{"formula": "In2Al3PAs4", "sg": "No. 44", "xc": "HSE06", "calculated direct band gap [eV]": 1.869}
{"formula": "CH8N4O4Te", "sg": "No. 2", "case": "+2% biaxial strain in the (100) plane", "xc": "r2SCAN+D3(BJ)", "longest N–neighbour distance in the first coordination sphere [Å]": 1.068, "out-of-plane strain ε⊥ for the (100) orientation [%]": -1.478}
{"formula": "Ag4Zn2Si2SeSTe6", "sg": "No. 1", "xc": "PBE0", "remark": "doubtful", "calculated E_gap [eV]": 1.42}
{"formula": "SrCaPd2O6", "sg": "No. 38", "case": "-2.4% uniaxial strain along [010]", "xc": "LDA", "harmonic mean of the directional hole effective masses [m₀]": 2.032}
{"formula": "ZrIr2Co", "sg": "No. 123", "case": "-2.4% biaxial strain in the (100) plane", "xc": "HSE06", "calculated E_gap [eV]": 0.00}
{"formula": "MnAl6", "sg": "No. 63", "case": "-0.8% uniaxial strain along [010]", "xc": "r2SCAN+rVV10", "volume [Å³ per atom]": 14.8}
{"formula": "Y2PdZn", "sg": "No. 123", "xc": "r2SCAN", "compression modulus [GPa]": 77}
{"formula": "Co9InSn2", "sg": "P-3m1", "xc": "MACE-MPA-0 (machine-learned potential)", "compression modulus [GPa]": 175}
{"formula": "Cs2RbScF6", "sg": "No. 225", "xc": "mBJ", "calculated E_gap [eV]": 8.45}
{"formula": "Sc4TiTe3", "sg": "No. 221", "xc": "GAM", "remark": "doubtful", "volume [Å³ per atom]": 26.2}
{"formula": "Sn3Se4Te2", "sg": "No. 8", "case": "at 4.5 GPa", "xc": "vdW-DF2", "density of states within about 0.2 eV of the Fermi energy [states/eV per atom]": 0.415}
{"formula": "NbVReMoB4", "sg": "No. 38", "case": "-0.5% biaxial strain in the (100) plane", "xc": "r2SCAN", "volume [Å³ per atom]": 10.1}
{"formula": "Co6Al2BC", "sg": "No. 166", "xc": "PET-OMat-S (machine-learned potential)", "volume [Å³ per atom]": 10.5}
{"formula": "ordered Zr0.75Ti0.25O2", "sg": "No. 215", "case": "+1.2% biaxial strain in the (001) plane", "xc": "DD-r2SCANH", "calculated direct band gap [eV]": 5.528}
{"formula": "orthorhombic Ba2In2O5", "case": "+1% biaxial strain in the (001) plane", "xc": "r2SCAN", "a [Å]": 16.88, "b [Å]": 6.208, "c lattice constant [Å]": 5.939, "density ρ [g cm⁻³]": 6.237, "mean NN distance [Å]": 2.225, "shortest bond length from O to its first coordination sphere [Å]": 2.056, "expt.": "Ba2In2O5 (Ima2): a = 16.754, b = 6.105, c = 5.973 Å (diffraction, on the paper's own axes)"}
{"formula": "double perovskite Cs2NaInBr6", "xc": "PBEsol", "Poisson's ratio νH in the Hill approximation": 0.279, "longitudinal sound velocity vl (polycrystalline) [km s⁻¹]": 2.692, "speed of sound (shear waves, polycrystal) [km s⁻¹]": 1.490, "θD from the mean sound velocity [K]": 152.6}
{"formula": "MnCo5Tl6", "sg": "No. 65", "case": "+2% biaxial strain in the (001) plane, other dimensions held", "xc": "r2SCAN", "net spin moment [Bohr magnetons per atom]": 0.98}
{"formula": "AuLi2S2", "sg": "No. 139", "xc": "vdW-DF", "volume [Å³ per atom]": 20.0}
{"formula": "VIrSi", "sg": "No. 189", "xc": "OFR2", "remark": "doubtful", "volume [Å³ per atom]": 13.8}
{"formula": "Cr5B3", "sg": "No. 140", "case": "at 6 GPa", "xc": "r2SCAN-L", "density of states within about 0.4 eV of the Fermi energy [states/eV per atom]": 0.802}
{"formula": "BaMg2Cd3", "sg": "P4/mmm", "xc": "PBEsol", "min. optical phonon freq. at Γ (imag. as negative) [1/cm]": 59.12}
{"formula": "SO2", "sg": "No. 9", "xc": "LAK", "calculated direct band gap [eV]": 3.454}
{"formula": "Ga2S2Te", "sg": "No. 109", "case": "-0.5% uniaxial strain along [100]", "xc": "PBEsol", "energy relative to the unstrained structure [meV per atom]": 0.147, "σ (uniaxial, tension positive) [GPa]": -0.273}
{"formula": "Mg3P2", "sg": "No. 12", "case": "-2.4% biaxial strain in the (001) plane", "xc": "PBEsol", "energy relative to the unstrained structure [meV per atom]": 9.432, "mean in-plane stress σ∥ (positive = tensile) [GPa]": -3.283}
{"formula": "GeBi2Sb2Se7", "sg": "P3m1", "xc": "r2SCAN+rVV10", "CBM effective mass [m₀]": 0.16}
{"formula": "Fe6InGaB", "sg": "No. 174", "case": "no spin", "xc": "r2SCAN", "volume [Å³ per atom]": 11.3}
{"formula": "KPbTa2O6", "sg": "No. 225", "case": "+1% uniaxial strain along [110]", "xc": "WC", "density of states within about 0.2 eV of the Fermi energy [states/eV per atom]": 0.245}
{"formula": "TaWSi", "sg": "No. 189", "xc": "LDA", "density of states within about 0.2 eV of the Fermi energy [states/eV per atom]": 0.350}
{"formula": "C3H9ISn", "sg": "P21/m", "xc": "PET-OMAD-S+D3(BJ) (machine-learned potential)", "min. optical phonon freq. at Γ (imag. as negative) [1/cm]": 30.06}
{"formula": "Nb3Au", "sg": "No. 223", "xc": "r2SCAN", "density of states within about 0.2 eV of the Fermi energy [states/eV per atom]": 1.432, "VRH shear modulus G [GPa]": 65.48, "polycrystalline Young's modulus (Hill) [GPa]": 176.5, "C11 [GPa]": 352.4, "C12 [GPa]": 113.0, "C44 [GPa]": 42.68}
{"formula": "ordered Hf0.25Zr0.75O2", "sg": "No. 89", "xc": "HSE06", "lowest photon energy hν with α ≥ 10 μm⁻¹ [eV]": 6.214, "reflectance at 589 nm [%]": 13.00, "real refractive index (589 nm)": 2.128, "optical extinction coefficient at a wavelength of 589 nm": 0.000, "real refractive index (193 nm)": 2.927, "optical extinction coefficient at a wavelength of 193 nm": 0.354}
{"formula": "SrO4", "sg": "P2/m", "xc": "r2SCAN", "a [Å]": 3.456, "b [Å]": 3.505, "density ρ [g cm⁻³]": 3.393, "mean NN distance [Å]": 1.606, "angle β between the conventional lattice vectors a and c [degrees]": 95.19}